crystal  space group  case  measured  theory  result
EuThRh2H6  Fm-3m  -  -  r²SCAN  compression modulus 129 GPa
MnNbS3  R32, #155  -  -  r2SCAN+rVV10  maximum altermagnetic spin splitting 0.39 eV; mean altermagnetic band splitting 0.063 eV; energy by which the lowest altermagnetic ordering is favored over its best non-AM competitor 5.4 meV per magnetic atom
Sr6NiZn2  I4/m  -  -  r²SCAN  volume per atom 37 Å³ per atom
IrSeI  Pnma  no spin  -  optB86b-vdW  volume per atom 25 Å³ per atom
CaNi(TeO3)2  C2/c, #15  -  -  r2SCAN+U  volume per atom 16 Å³ per atom
TiCrNi3Si  R3m  -  -  r²SCAN  maximum atomic magnetic moment μ_max 3.21 μ_B; magnetic polarization J 0.00 T; abs(P(EF)) 0.0 %; ferromagnetic stabilization energy relative to the lowest competing magnetic order -38 meV per magnetic atom
AcSn2Br7  P21/m, #11  -  -  r2SCAN+rVV10  volume per atom 32 Å³ per atom
CaCo(TeO3)2  P21/c  -  -  PBE+U  calculated energy band gap 2.3 eV
K2Y3Mn2Te8  P-3m1  -  -  GGA-PBE  crystallographic density Dx 4.53 g/cc; cohesive energy per atom 3.72 eV per atom; density of states at the Fermi level 0.38 per eV per atom
NaNiInF6  P-31c, #163  -  -  r2SCAN+U  crystallographic density Dx 4.28 g/cc; E_compound − E_competing phases 18 meV atom⁻¹
MnBr2  P-3m1  -  MnBr2 (P-3m1): band gap = 5.1 eV (film, 2 layers, 1.7 K, scanning tunnelling spectroscopy)  r2SCAN+rVV10  calculated minimum vertical gap between the valence and conduction bands 2.83 eV
rubidium calcium fluoride  Pm-3m, #221  -  -  GGA-PBE  net spin moment 0.0 μB/atom